Simulation summary

* Sc₂GaAlN₄ (scandium gallium aluminum nitride) in No. 8: PBE (remark: without LO-TO splitting) highest zone-center phonon 670 cm-1
* WC (tungsten carbide) in No. 186, +3.6% biaxial strain parallel to (0001): PBE volume 13 Å³/atom [expt.: unstrained WC (P-6m2): volume = 10.38 Å³/atom (300 K, diffraction)]
* wurtzite HgTe, with the lattice vectors of CdTe: PBEsol shear modulus (Hill average) 13.41 GPa, Young's modulus (Hill average) 36.53 GPa, elastic constant C11 62.95 GPa, elastic constant C12 38.57 GPa, elastic constant C13 29.72 GPa, elastic constant C33 75.01 GPa [expt.: unstrained HgTe (F-43m): shear modulus = 14.7 GPa, Young's modulus = 39.4 GPa (290 K, Hill average from single-crystal stiffnesses)]
* MnFe₂Ge (manganese iron germanide) in No. 166, -1.5% biaxial strain parallel to (0001): PBE (remark: doubtful) strain normal to the (0001) plane 0.919 %
* ordered Sn₀.₅Si₀.₅O₂ in No. 51, at a pressure of 3 GPa: HSE06@PBE calculated smallest direct gap 4.420 eV
* TaSbO₅ in No. 47: MACE-MPA-0+D3(BJ) (machine-learned potential) lowest optical phonon at the zone centre (negative if imaginary) -65.11 cm⁻¹
* intermetallic EuScAl₈ in No. 12, -1.5% strain applied along the [010] axis: LDA volume 19 Å³/atom
* TlBiS₂ (thallium bismuth sulfide) in No. 166, at a pressure of 4 GPa: PBE0@PBE calculated band gap 1.0 eV [expt.: TlBiS2 (R-3m) at ambient pressure: band gap = 0.4 eV]
* intermetallic YNi₃ in No. 221: LDA volume 13 Å³/atom [expt.: YNi3 (R-3m): volume = 14.57 Å³/atom (diffraction)]
* ScGaO₃ (scandium gallium oxide) in No. 155, +1.2% biaxial strain parallel to (0001): r2SCAN volume 11 Å³/atom
* Hf₂N₂S in No. 194, -4.5% biaxial strain parallel to (0001): PBEsol strain normal to the (0001) plane 3.685 %
* rhombohedral graphite (C) in R-3m, started as C2/m: rev-vdW-DF2 elastic constant C44 5.38 GPa, energy relative to the R-3m (form 1) structure -5.49 meV/atom, Poisson's ratio (Hill average) 0.205 [expt.: C (diamond, Fd-3m): Poisson's ratio = 0.07 (298 K)]
* intermetallic CoAl in No. 166, -0.75% strain applied along the [11-20] axis: PBEsol magnetic moment 0.3 μB/atom
* SrCaZr₂O₆ (strontium calcium zirconium oxide) in No. 121, +2% strain applied along the [001] axis: SevenNet-l3i5 (machine-learned potential) energy relative to the unstrained cell 4.996 meV/atom, uniaxial stress, positive in tension 5.580 GPa
* Ga₂InP₃ (gallium indium phosphide) in No. 156, -2.25% biaxial strain parallel to (0001): PBEsol volume 21 Å³/atom
* La4N2S3 in Pnnm: MACE-MPA-0+D3(BJ) (machine-learned potential) (remark: doubtful: it relaxed to a cell whose proportions differ from the given one's by over 8%) formation energy -2.1 eV/atom
* MnZnO₂ (manganese zinc oxide) in No. 26, -2% biaxial strain parallel to (001): optB88-vdW volume 13 Å³/atom
* ordered In₀.₅Ga₁.₅O₃ in No. 8: PBEsol electron effective mass 0.17 m_e
* CrOBr, 2D form, with the lattice vectors of CrOCl: PBEsol electron affinity 4.5 eV
* CdBiO₂Cl, 2D form: HSE06@PBE electron affinity 3.4 eV
* Sc₂AlN₃ (scandium aluminum nitride) in No. 119: PBEsol elastic constant C33 205.5 GPa, elastic constant C44 69.70 GPa, Poisson's ratio (Hill average) 0.352, longitudinal speed of sound in a polycrystal 8.279 km/s, transverse speed of sound in a polycrystal 3.954 km/s, elastic Debye temperature 564.2 K
* ordered GeSe₀.₅Te₀.₅ in No. 8, +2% biaxial strain parallel to (010): r2SCAN lattice constant a 7.809 Å, lattice constant b 4.027 Å, lattice constant c 7.129 Å, density 5.485 g/cm³, mean distance to the nearest neighbour 2.676 Å, shortest distance from Se to its first shell of neighbours 2.634 Å
* TiVO₄ (titanium vanadium oxide) in No. 119, +1% biaxial strain parallel to (110): PBEsol+U density of states within about 0.2 eV of the Fermi level 0.540 states/eV per atom, spin polarisation near the Fermi level 100 %, largest spin moment on one atom 1.116 μB
* TaVMoSi₆ (tantalum vanadium molybdenum silicide) in No. 3, at a pressure of 3 GPa: PW91 density of states within about 0.2 eV of the Fermi level 0.401 states/eV per atom
* Pt₂Ni₂GeSi₃ in No. 6: SCAN density of states within about 0.2 eV of the Fermi level 0.320 states/eV per atom
* Ti₃Mn₃InSb (titanium manganese indium antimonide) in No. 38, +1.6% biaxial strain parallel to (001): optB88-vdW (remark: doubtful) magnetic moment 0.5 μB/atom
* B₄N₃P in No. 187: r²SCAN+D3(BJ) (remark: doubtful: the gap is so narrow that the bands may be inverted) hole mass (harmonic mean over directions) 0.040 m_e
* Cs₂FCl in No. 127, with the lattice vectors of Cs₂FBr: PBEsol mean distance to the nearest neighbour 3.058 Å, mean distance from the Cl site to its 14 nearest neighbours 3.828 Å
* Pt₃Ni₂Ge₂Si₃ in No. 65, at a pressure of 16 GPa: PBE+D3(BJ) longest distance from Si to its first shell of neighbours 2.653 Å, change in volume -9.266 %
* Y₂Si₃P₄O₃ in No. 113: PBE density 3.256 g/cm³, mean distance to the nearest neighbour 2.016 Å, lattice constant a 9.130 Å, lattice constant c 5.310 Å, mean distance from the P site to its 2 nearest neighbours 2.216 Å
* ordered Sn₀.₂₅Si₀.₂₅Ge₀.₅ in No. 25, -3% biaxial strain parallel to (010): PBEsol volume 24 Å³/atom
* intermetallic AuAg₉InSn in No. 99, +1% strain applied along the [001] axis: r2SCAN lattice constant a 4.199 Å, lattice constant c 12.41 Å, density 10.64 g/cm³, mean distance to the nearest neighbour 2.928 Å, shortest distance from Sn to its first shell of neighbours 2.969 Å, longest distance from Sn to its first shell of neighbours 2.997 Å